{"formula": "trigonal LiLaAl4Si4", "sg": "P-3m1, No. 164", "xc": "r2SCAN meta-GGA", "volume [Å³/atom]": 20.5}
{"formula": "PtSeS", "sg": "R3m", "xc": "vdW-DF-cx", "volume [Å³/atom]": 20.9}
{"formula": "rhombohedral ScNb2MoC3H", "sg": "R3m, No. 160", "xc": "r2SCAN meta-GGA", "volume [Å³/atom]": 11.0}
{"formula": "Ge2Te5", "sg": "R-3m", "xc": "optB86b-vdW", "volume [Å³/atom]": 29.5}
{"formula": "GaAlSb2", "sg": "I-42d", "xc": "r2SCAN meta-GGA", "volume [Å³/atom]": 29.1}
{"formula": "monoclinic Mg2CdV2O8", "sg": "P2_1/c, No. 14", "xc": "r2SCAN meta-GGA", "volume [Å³/atom]": 14.4}
{"formula": "BaNb3O6", "sg": "P-62m", "xc": "DFT (PBEsol)", "volume [Å³/atom]": 14.7, "measured": "BaNb3O6 (R3m): volume = 13.19 Å³/atom (diffraction)"}
{"formula": "hexagonal PdCuGe", "sg": "P-62m, No. 189", "xc": "r2SCAN meta-GGA", "volume [Å³/atom]": 13.9}
{"formula": "rhombohedral Mg2SnTa2O9", "sg": "R-3c, No. 167", "xc": "HSE06 hybrid DFT", "volume [Å³/atom]": 11.3}
{"formula": "monoclinic Ta2W2FeB4", "sg": "C2/m, No. 12", "xc": "r2SCAN meta-GGA", "volume [Å³/atom]": 10.8}
{"formula": "TbGa3", "sg": "P63/mmc", "xc": "r2SCAN meta-GGA", "volume [Å³/atom]": 19.2, "measured": "TbGa3 (Pm-3m): volume = 19.67 Å³/atom (diffraction)"}
{"formula": "tetragonal Ti2O2Te", "sg": "P4_2/nmc, No. 137", "xc": "r²SCAN+U", "volume [Å³/atom]": 17.0}